Simulation summary

Crystal, Symmetry, System, Method, Remark, Result, experiment
SSeW, -, "freestanding sheet, +2% uniaxial strain along a shortest lattice vector", GFN1-xTB (tight binding), -, hole eff. mass (directional harmonic avg.) 0.718 m0; ΔE vs. the undeformed cell 3.927 meV/atom; uniaxial stress (tension positive) 2.012 N/m, -
ReSTe, "R3m, No. 160", -, PBE+D3(BJ), -, volume 20 Å³/atom, ReSTe (F-43m): volume = 21.19 Å³/atom (diffraction)
CuIr, "P-1, No. 2", -, GGA-PBEsol, -, volume 14 Å³/atom, -
CoNiO2, R-3m, -2.4% biaxial strain in the (0001) plane, SevenNet-l3i5 (machine-learned potential), doubtful: it relaxed to a cell whose proportions differ from the given one's by over 8%, ΔE vs. the undeformed cell 9.447 meV/atom; ⟨σ∥⟩ (tension positive) -6.373 GPa, -
CaCu5-type Co5La, "P6/mmm, No. 191", +2% biaxial strain in the (0001) plane, GGA-PBE, -, volume 15 Å³/atom, unstrained Co5La (P6/mmm): volume = 14.96 Å³/atom (diffraction)
AsIn3Sb2, "Imm2, No. 44", -1.5% uniaxial strain along [100], GGA-PBE, -, "ΔE vs. the undeformed cell 1.393 meV/atom; σ (uniaxial, tension positive) -0.876 GPa", -
Ga4Se3S, P3m1, -, r2SCAN+D3(BJ), -, calculated Eg 1.5 eV, -
ordered LiCl0.8Br0.2, "R-3m, No. 166", -, BLYP, -, hole eff. mass (directional harmonic avg.) 0.863 m0, -
ordered GaP0.25As0.75, "P-4m2, No. 115", -, GGA-PBEsol, doubtful, low-frequency dielectric constant 16, -
rutile HfO2, "P42/mnm, No. 136", -, RPBE, -, calculated lowest direct bandgap 4.118 eV, "HfO2 (monoclinic, P21/c): smallest direct gap = 5.61 eV (powder, 300 K, diffuse reflectance)"
FeCoNi, Imm2, +1% biaxial strain in the (001) plane, MEAM (force field), -, ΔE vs. the undeformed cell 2.176 meV/atom; ⟨σ∥⟩ (tension positive) 3.039 GPa, -
Co3Fe2Ni3, "Fmmm, No. 69", -1.5% uniaxial strain along [010], PET-OMat-S (machine-learned potential), -, volume 11 Å³/atom, -